First-principles data

| compound | space group | case | functional | remark | result | measured |
|---|---|---|---|---|---|---|
| manganese dioxide | I4₁/amd, #141 | - | PBE+D3(BJ) | not the ground state | maximum site-projected spin moment 2.760 Bohr magnetons; energy relative to the Pnma phase 71.83 meV/atom | MnO2 (P42/mnm): ordered moment = 2.34 μB (for Mn) |
| BiMn₂SbO₆ | R3, #146 | - | LDA | - | maximum site-projected spin moment 3.973 Bohr magnetons | - |
| YFe₄Si₂ | Pmn2₁, #31 | - | PBE | - | maximum site-projected spin moment 1.780 Bohr magnetons | - |
| SrNi3Pb4O12 | R3 | - | PBE+U | - | maximum site-projected spin moment 1.770 Bohr magnetons | - |
| magnesium chromite | I4₁/amd, #141 | - | PBE+U | - | maximum site-projected spin moment 2.930 Bohr magnetons | ordered moment = 1.63 μB (for Cr, neutron powder diffraction) |
| NaCdVF6 | P-31c | - | r2SCAN | - | maximum site-projected spin moment 1.850 Bohr magnetons | - |
| Na8Ag6Fe2O9 | P-3 | - | PBE+U | - | maximum site-projected spin moment 4.150 Bohr magnetons | - |
| DyTaO4 | P2/c | - | PBE | - | maximum site-projected spin moment 4.859 Bohr magnetons | - |
| TlCdVO₄ | Cmcm, #63 | - | r2SCAN | - | maximum site-projected spin moment 0.000 Bohr magnetons | - |
| MnP-type FeP | Pnma | - | WC | - | maximum site-projected spin moment 0.540 Bohr magnetons | ordered moment = 0.4 μB (for Fe, roughly, by neutron diffraction) |
| CsNiMo₂O₈ | P-3, #147 | - | PBE+U | - | maximum site-projected spin moment 1.650 Bohr magnetons | - |
| CuAlCr₂Te₆ | R3, #146 | - | HSE06 | - | maximum site-projected spin moment 3.259 Bohr magnetons | - |
| CuRh2O4 | Fd-3m | at 3 GPa | PW91+U | - | maximum site-projected spin moment 0.199 Bohr magnetons | CuRh2O4 (tetragonally distorted spinel, I41/amd) at ambient pressure: ordered moment = 0.56 μB (powder, for Cu, 4 K, neutron scattering) |
| La₃FeAl₂O₉ | P4/mmm, #123 | - | revPBE | doubtful | maximum site-projected spin moment 2.067 Bohr magnetons | - |
| SrMnBi₂ | I-4m2, #119 | +2.25% axial strain in the [110] direction | PBE | - | maximum site-projected spin moment 3.799 Bohr magnetons | unstrained SrMnBi2 (I4/mmm): ordered moment = 3.75 μB (single crystal, for Mn, 10 K, single-crystal neutron diffraction) |
| NiAs₃O₉ | Cc, #9 | - | PBE+U | - | maximum site-projected spin moment 2.200 Bohr magnetons | - |